At the PBE level, a freestanding sheet of I-Cu2WS4 [I-42m] (3-layer) shows an ionization energy of 5.70 eV.
According to PBEsol, the (0001) surface of α-quartz GeO2 [P3221] (5.6 Å film) has an ionization energy of 7.77 eV.
According to HSE06@PBE, a freestanding sheet of Sb2Se3 [Pnma] (2-layer) has an ionization energy of 5.25 eV. As measured, Sb2Se3 (orthorhombic, Pbnm setting, Pnma) has an ionisation energy of 5.13 eV ((100) face, XPS valence band edge and secondary electron cut-off).
According to PBEsol, HfZrO4(0 1 0) surface [Pmmn] (thickness t = 5.4 Å) has an ionization energy of 4.69 eV.
According to optB86b-vdW, the (010) surface of alpha-SnS [Pnma] (8.0 Å film) has an ionization energy of 5.22 eV. In the lab, SnS (Pnma) shows an ionisation energy of 4.71 eV (single crystal, 300 K, XPS).
According to revPBE, a freestanding sheet of Ge4TeSe3 has an ionization energy of 4.32 eV.
At the PBE level, Ta2O5(0 1 0) surface [Cmmm] (thickness t = 19.7 Å) shows an ionization energy of 5.61 eV.
At the HSE06@PBE level, a freestanding sheet of WSSe [R3m] (number of layers: 1) (remark: doubtful) shows an ionization energy of 6.01 eV.
At the r2SCAN level, In4P3As(0 1 0) surface [Cm] (thickness t = 4.2 Å) shows an ionization energy of 5.73 eV.
At the PBE level, cubic SnTe(0 0 1) surface (thickness t = 9.6 Å) shows an ionization energy of 4.19 eV.
At the SCAN level, ScAlO3(11-20) surface [R3c] (thickness t = 10.1 Å) shows an ionization energy of 6.94 eV.
According to PBE, In2GaAlP4(11-20) surface [P3m1] (thickness t = 8.1 Å) has an ionization energy of 5.54 eV.
According to PBE+D3(BJ), a freestanding sheet of bulk Janus 3R-MoSSe (4-layer) (remark: doubtful) has an ionization energy of 3.62 eV.
According to r2SCAN, SnSi3(11-20) surface [P3m1] (8.1 Å film with H-terminated surfaces) has an ionization energy of 4.92 eV.
At the PBE0@PBE level, a freestanding sheet of Al2Ga4Se5S (remark: doubtful) shows an ionization energy of 6.84 eV.
At the r2SCAN level, the (110) surface of CsKS [F-43m] (13.7 Å film) shows an ionization energy of 3.32 eV.
According to PBEsol, ScAlN2(11-20) surface [R-3m] (thickness t = 6.1 Å) has an ionization energy of 3.85 eV.
At the HSE06@PBE level, the (11-20) surface of α-GeTe [R3m] (6.2 Å film) shows an ionization energy of 4.93 eV.
According to PBEsol, rhombohedral Sb(0001) surface [R-3m] (thickness t = 3.7 Å) has an ionization energy of 5.12 eV.
According to PBE0@PBE, the (100) surface of Ga4AlP5 [Imm2] (7.8 Å film) has an ionization energy of 6.24 eV.
According to PBE, PbCd4Se5(1 0 0) surface [Imm2] (thickness t = 4.4 Å) has an ionization energy of 5.65 eV.
According to r2SCAN, KAuS(1 0 0) surface [Cmcm] (thickness t = 6.3 Å) has an ionization energy of 4.72 eV.
At the HSE06@PBE level, MgCdZnO3(0 1 0) surface [Cm] (thickness t = 5.0 Å) shows an ionization energy of 6.91 eV.
According to HSE06@PBE, Zn3STe2(11-20) surface [P3m1] (thickness t = 8.3 Å) has an ionization energy of 5.92 eV.